{"compound": "body-centered cubic Au", "method": "PBE", "volume [Å³ per atom]": 18, "measured": "Au (Fm-3m): volume 16.88 Å³/atom (293 K, diffraction)"}
{"compound": "ZnAl₂S₄", "space_group": "I-4, #82", "method": "r²SCAN", "calculated widest gap near the Fermi level [eV]": 3.686, "calculated gap between filled and empty levels [eV]": 3.686, "measured": "ZnAl2S4 (layered hexagonal): band gap 4.36 eV"}
{"compound": "GeSb₂SeTe₃", "space_group": "R3m, #160", "system": "sheet, 1-layer", "method": "r²SCAN", "calculated band gap [eV]": 0.4}
{"compound": "YScF₆", "space_group": "Fm-3m, #225", "method": "r²SCAN", "remark": "doubtful", "electron effective mass [electron masses]": 2.02}
{"compound": "calcite-type VBO3", "space_group": "R-3c", "system": "Ti substituting for V, 1 in 8", "method": "PBE", "density of states within about 0.4 eV of the Fermi level [states/eV per atom]": 0.413, "spin polarisation near the Fermi level [%]": 99.20, "net spin moment of the cell [μB]": 15, "largest spin moment on one atom [μB]": 1.977}
{"compound": "TiFeCo₂", "space_group": "Fm-3m, #225", "method": "PBEsol", "formation energy [eV per atom]": -0.2}
{"compound": "PtCu₃", "space_group": "Pm-3m, #221", "method": "PET-OMat-S (machine-learned potential)", "bulk modulus [GPa]": 174}
{"compound": "Mg3Si2GeN3P3", "space_group": "P31m", "method": "optB88-vdW", "calculated band gap [eV]": 1.6}
{"compound": "NiFe(100) surface", "space_group": "C2/m, #12", "system": "16.5 Å thick layer", "method": "SevenNet-0 (machine-learned potential)", "surface energy [J/m²]": 1.7}
{"compound": "L12 Au₃Li", "method": "LDA", "mean Fermi velocity [10⁵ m/s]": 8.039}
{"compound": "ThRhGa", "space_group": "P31m, #157", "system": "neutral Th_Rh (next to 3 Ga and 6 Th), supercell size: 27 atoms", "method": "r²SCAN", "density of states within about 0.4 eV of the Fermi level [states/eV per atom]": 0.643}
{"compound": "2H-WSSe", "space_group": "P63mc", "system": "sheet, 1 layer", "method": "PBE+D3(BJ)", "remark": "doubtful", "ionization energy [eV]": 5.8}
{"compound": "AuIn", "space_group": "P4/mmm", "method": "PBE+rVV10L", "density of states within about 0.2 eV of the Fermi level [states/eV per atom]": 0.314, "mean Fermi velocity [10⁵ m/s]": 11.57}
{"compound": "Cs2PtI6", "space_group": "Fm-3m", "system": "neutral Pt interstitial, 36-atom cell", "method": "AM05", "remark": "doubtful", "net spin moment of the cell [μB]": 0.160, "largest spin moment on one atom [μB]": 0.021}
{"compound": "rock-salt HfC", "space_group": "Fm-3m, #225", "method": "CHGNet 0.3.0 (machine-learned potential)", "longitudinal speed of sound in a polycrystal [km/s]": 5.327, "transverse speed of sound in a polycrystal [km/s]": 2.667, "elastic Debye temperature [K]": 383.1, "measured": "Debye temperature 461 K (NaCl type, 298 K, diffraction, X-ray Debye-Waller factors)"}
{"compound": "PdTaNbS6", "system": "sheet", "method": "r²SCAN", "density of states within about 0.4 eV of the Fermi level [states/eV per atom]": 0.119}
{"compound": "NbWSSe₃", "space_group": "Pmm2, #25", "system": "neutral V_W (next to 2 S and 4 Se), supercell size: 24 atoms", "method": "r2SCAN+rVV10", "density of states within about 0.4 eV of the Fermi level [states/eV per atom]": 0.430}
{"compound": "Li₃As(111) surface", "space_group": "Pm-3m, #221", "system": "4.5 Å thick layer", "method": "MACE-MPA-0 (machine-learned potential)", "surface energy [J/m²]": 0.5}
{"compound": "Ta3Nb3PN5", "space_group": "C2", "method": "revTPSS", "remark": "doubtful: it includes the strain energy of another functional's geometry", "energy of mixing from TaNbP2 and TaNbN2 in the C2 structure [meV/atom]": 163.9}
{"compound": "Ga5AlN3As3", "space_group": "Pm", "method": "PET-MAD-S 1.6 (machine-learned potential)", "formation energy [eV per atom]": -0.3}
{"compound": "Al", "space_group": "Fm-3m", "system": "(001) surface, 4.0 Å film", "method": "LDA", "work function [eV]": 4.5, "measured": "work function 4.41 eV (fcc, (001) face)"}
{"compound": "Co₂NiSi₆", "space_group": "P-3m1, #164", "system": "neutral Si_Co, supercell size: 36 atoms, reference: pure elements", "method": "SevenNet-l3i5 (machine-learned potential)", "formation energy [eV]": 2.8}
{"compound": "ZnSiN₂(11-20) surface", "space_group": "P3m1, #156", "system": "6.1 Å thick layer", "method": "PBE", "remark": "doubtful: it includes the strain energy of another functional's geometry", "surface energy [J/m²]": 1.0}
{"compound": "β-Si₃N₄", "system": "neutral V_N (site 1 of 2), 28-site supercell, μ_Si at the Si-rich limit", "method": "MACE-MPA-0 (machine-learned potential)", "formation energy [eV]": 2.5}